{"formula": "KNbO3", "sg": "P4mm", "xc": "PBEsol+D3(BJ)", "volume [Å³/atom]": 12.5, "experiment": "volume 12.98 Å³/atom (diffraction)"}
{"formula": "CdHfO3", "sg": "R3c", "xc": "vdW-DF2", "volume [Å³/atom]": 13.8}
{"formula": "intermetallic Ag5AuIn2", "sg": "C222", "xc": "DFT-LDA", "volume [Å³/atom]": 17.2}
{"formula": "PtMoCSn", "sg": "P3m1", "case": "at 12 GPa", "xc": "GGA-PBE", "volume [Å³/atom]": 15.7}
{"formula": "Sn2O", "sg": "P-3m1", "xc": "GGA-PBE", "volume [Å³/atom]": 19.9}
{"formula": "intermetallic NbCd3", "sg": "Pm-3m", "xc": "r²SCAN", "volume [Å³/atom]": 19.6, "experiment": "volume 18.72 Å³/atom (diffraction)"}
{"formula": "AgO4I", "sg": "I-42m", "case": "-1% isotropic strain within the (001) plane", "xc": "vdW-DF-C09", "volume [Å³/atom]": 15.2, "experiment": "unstrained AgO4I (I41/a): volume 14.51 Å³/atom (diffraction)"}
{"formula": "platinum palladium silicide (PtPdSi2)", "sg": "Pmn21", "case": "+0.5% [100] uniaxial strain", "xc": "MACE-MPA-0 (machine-learned potential)", "volume [Å³/atom]": 15.0}
{"formula": "calcium zirconium titanium oxide (Ca2ZrTiO6)", "sg": "P4/mmm", "xc": "MACE-MPA-0 (machine-learned potential)", "volume [Å³/atom]": 13.2}
{"formula": "cobalt nickel silicide (Co3Ni2Si10)", "sg": "R-3m", "case": "-3% [1-100] uniaxial strain", "xc": "r²SCAN", "volume [Å³/atom]": 12.5}
{"formula": "Mg2YCSb", "sg": "P4/mmm", "xc": "PET-OMAD-S (machine-learned potential)", "volume [Å³/atom]": 19.3}
{"formula": "copper bismuth hydride (CuBiH4)", "sg": "Cmmm", "case": "at 2 GPa", "xc": "r²SCAN+D3(BJ)-ATM", "volume [Å³/atom]": 10.8}
{"formula": "NaZnHF2", "sg": "Pmmm", "xc": "GGA-PBEsol", "volume [Å³/atom]": 11.0}
{"formula": "TiNb", "sg": "R-3m", "case": "at 10 GPa", "xc": "PET-OMat-S (machine-learned potential)", "volume [Å³/atom]": 16.9}
{"formula": "ordered PbS0.5Se0.5", "sg": "R-3m", "case": "at 3 GPa", "xc": "GGA-PBEsol", "volume [Å³/atom]": 25.8}
{"formula": "1T-HfSe2", "sg": "P-3m1", "xc": "optB88-vdW", "volume [Å³/atom]": 25.4}